Task: estimate the r2SCAN result for O8 P3 Rb1 [P-3].
Answer: density ρ 3.26 g/cc, energy relative to the most stable decomposition products 0 meV/atom and cohesion energy 5.06 eV atom⁻¹

Q: What does r2SCAN give for Al3 B2 Fe3 O12 [P21/m]?
A: The density ρ is 3.96 g/cc, the energy relative to the most stable decomposition products is 50 meV/atom and the cohesion energy is 6.04 eV atom⁻¹.

Task: estimate the r2SCAN result for Fe4 Li1 Ni1 O8 [R3m].
Answer: magnetic moment 0.79 μB per atom

Measurements on Hg2SO4 (P2/c) find a formation enthalpy of -1.1 eV/atom (298.15 K, CODATA evaluation of measurements).
Q: What does r2SCAN give for mercurous sulfate [I-4m2]?
A: The E_f is -0.92 eV atom⁻¹.

Task: estimate the LDA result for zinc titanium nitride [P3m1] (compare: structure).
Answer: V_LDA 10.14 Å^3/atom and E_f (LDA) -1.107 eV atom⁻¹

Q: What does r2SCAN+rVV10 give for Bi1 Cd2 I7 [C2]?
A: The volume per atom is 47.8 Å^3/atom.

Task: estimate the r2SCAN+U result for Mn2TcF6 [P-31m].
Answer: volume per atom 14.1 Å^3/atom

Task: estimate the HSE06 result for CaBe2P2 [P-3m1].
Answer: E_f -0.83 eV atom⁻¹

Task: estimate the r2SCAN result for Cd1 F6 U1 [P-6].
Answer: site magnetic moment (max.) 1.69 μB, magnetization 0.00 T and energy of the lowest non-ferromagnetic order relative to the ferromagnetic state -7 meV per magnetic atom

Q: What does r2SCAN give for Ni2Be9B [R3m]?
A: The E_f is -0.24 eV atom⁻¹.

Task: estimate the r2SCAN+U result for F8 Fe2 Mn3 O2 [Pbcn].
Answer: density ρ 4.28 g/cc and energy relative to the most stable decomposition products -1 meV/atom

Task: estimate the the learned potential PET-OMATPES (at r2SCAN+U's structures) result for thortveitite-type chromium(II) diphosphate.
Answer: energy above the convex hull of other compositions from a machine-learning potential 68 meV/atom and ML-potential pressure P at the DFT lattice parameters -1.6 GPa

Task: estimate the r2SCAN+rVV10 result for Li1 Mn4 Sb3 [I-4m2].
Answer: site magnetic moment (max.) 4.16 μB, magnetization 0.00 T and energy of the lowest non-ferromagnetic order relative to the ferromagnetic state -290.5 meV per magnetic atom

Task: estimate the r2SCAN result for N1 Pt1 V2 [P63/mmc].
Answer: site magnetic moment (max.) 0.43 μB, magnetization 0.00 T, magnitude of the spin polarisation of the Fermi-level density of states 0.0 % and energy of the lowest non-ferromagnetic order relative to the ferromagnetic state -1.6 meV per magnetic atom

Task: estimate the r2SCAN result for Li5 Mn3 P4 [P-42m].
Answer: E_f -0.74 eV atom⁻¹

Experiment gives Ag2Se (orthorhombic, P212121) a density of 8.2 g/cm³.
Task: estimate the r2SCAN result for silver selenide [Cmcm] (nonmagnetic calculation).
Answer: density ρ 7.13 g/cc

Task: estimate the HSE06 result for iron(II,III) oxide [Imma].
Answer: calculated electronic band gap 0.82 eV

Task: estimate the r2SCAN result for β-LiPb [Pm-3m].
Answer: density ρ 8.01 g/cc, cohesion energy 2.52 eV atom⁻¹ and density of states at the Fermi energy 0.32 per eV per atom

Q: What does r2SCAN give for Mn1 Na3 Sb2 [I-42d]?
A: The site magnetic moment (max.) is 4.30 μB, the magnetization is 0.27 T, the magnitude of the spin polarisation of the Fermi-level density of states is 100 % and the energy of the lowest non-ferromagnetic order relative to the ferromagnetic state is 88 meV per magnetic atom.

Q: What does r2SCAN give for CaCd2Fe(SO4)4 [Pm]?
A: The calculated electronic band gap is 1.30 eV.

Task: estimate the r2SCAN result for HfTaCo [F-43m].
Answer: density ρ 12.73 g/cc, energy relative to the most stable decomposition products 468 meV/atom, cohesion energy 6.16 eV atom⁻¹ and density of states at the Fermi energy 0.64 per eV per atom

Q: What does r2SCAN give for Fe1 Si2 W2 [Immm]?
A: The volume per atom is 13.0 Å^3/atom.

Q: What does r2SCAN give for Ag1 C2 K1 [P4/mmm]?
A: The E_f is 0.32 eV atom⁻¹.

Task: estimate the PBE result for Tb2SnS5 [Pbam].
Answer: E_f -1.44 eV atom⁻¹